First-principles data

Crystal & Space group & Theory & Remark & Mean atomic volume [A^3/atom] & observed \\
\hline
CsTmCdTe3 & Cmcm & vdW-DF-cx & - & 35.6 & volume 36.54 Å³/atom (293 K, diffraction) \\
Nb2CAs MAX phase & - & PBE+D3 & - & 14.0 & - \\
Tm2ZnS4 & Pnma & AM05 & - & 22.6 & volume 23.21 Å³/atom (diffraction) \\
AlVTe2O8 & P2_1/c & HSEsol & - & 12.7 & volume 13.05 Å³/atom (298 K, diffraction) \\
YBCO (Ba2YCu3O7) & - & r2SCAN0 & - & 13.2 & volume 13.24 Å³/atom (diffraction) \\
BaGa4Se7 & Pc & B3LYP & - & 29.1 & volume 26.01 Å³/atom (93 K, diffraction) \\
EuMg2Sb2 & P-3m1 & r2SCAN0 & - & 29.7 & volume 29.49 Å³/atom (diffraction) \\
InI & Cmcm & r2SCAN+rVV10 & - & 36.0 & volume 37.20 Å³/atom (diffraction) \\
NaNO2 (sodium nitrite) & Imm2 & vdW-DF-cx & - & 13.7 & volume 13.83 Å³/atom (diffraction) \\
Ba6BiB3S12 & P2_1/c & r2SCAN+rVV10 & - & 25.4 & volume 25.68 Å³/atom (293 K, diffraction) \\
GaBr3 (gallium bromide) & P2_1/c & RPBE & it relaxed far from the starting structure & 56.1 & volume 32.76 Å³/atom (diffraction) \\
CrCl3 & C2/m & MS2 & - & 24.4 & CrCl3 (P3212): volume 22.60 Å³/atom (diffraction) \\
EuCd2P2 & P-3m1 & revPBE & - & 24.1 & - \\
Fe2MnGa & Fm-3m & r2SCAN+D3 & - & 12.5 & - \\
CsCl-type iron monoaluminide & - & r2SCAN+rVV10 & - & 12.5 & volume 12.32 Å³/atom (diffraction) \\
zircon-type thulium(III) phosphate & - & PBEsol, at 300 K with vibrations, on the crystal relaxed again in that & - & 11.5 & volume 11.62 Å³/atom (diffraction) \\
SbAs (antimony arsenide) & R3m & AM05 & - & 25.1 & SbAs (R-3m): volume 25.35 Å³/atom (diffraction) \\
orthorhombic divanadium pentoxide & Pmmn & vdW-DF-cx & - & 12.7 & volume 12.80 Å³/atom (292 K, diffraction) \\
FeCr2O4 (ferrous chromite) & Fd-3m & r2SCAN+D4 & - & 10.3 & volume 10.50 Å³/atom (diffraction) \\
diamond cubic elemental silicon & - & r2SCAN+D4 & - & 20.0 & volume 20.02 Å³/atom (298 K, diffraction) \\
PbCl2-type barium dibromide & - & r2SCAN+rVV10 & - & 33.6 & volume 33.90 Å³/atom (diffraction) \\
yellow indium monochloride & - & DFT (PBE) & - & 31.2 & volume 29.56 Å³/atom (diffraction) \\
YAg2 & I4/mmm & MS2 & - & 20.9 & - \\
CaFe4Sb12 & Im-3 & BEEF-vdW & - & 23.4 & - \\
PrAs (praseodymium monoarsenide) & Fm-3m & DFT (PBE) & - & 28.2 & volume 26.96 Å³/atom (diffraction) \\
K3CdB5O10 & P2_1/c & RPBE & it relaxed far from the starting structure & 15.9 & volume 13.75 Å³/atom (296 K, diffraction) \\
perovskite BaZrS3 & Pnma & r2SCAN0 & - & 24.9 & - \\
tetragonal pentavanadium trisilicide & - & revPBE+D3 & - & 12.2 & volume 13.21 Å³/atom (diffraction) \\
Sr2Si5N8 & Pmn2_1 & MS2 & - & 12.1 & - \\
double perovskite caesium sodium bismuth chloride & - & AM05 & - & 33.1 & volume 31.87 Å³/atom (298 K, diffraction) \\
La3CuO2S3 & Pnma & rev-vdW-DF2 & - & 19.1 & volume 19.20 Å³/atom (diffraction) \\
columbite cobalt(II) niobate & - & PBE+U & - & 11.7 & volume 11.32 Å³/atom (diffraction) \\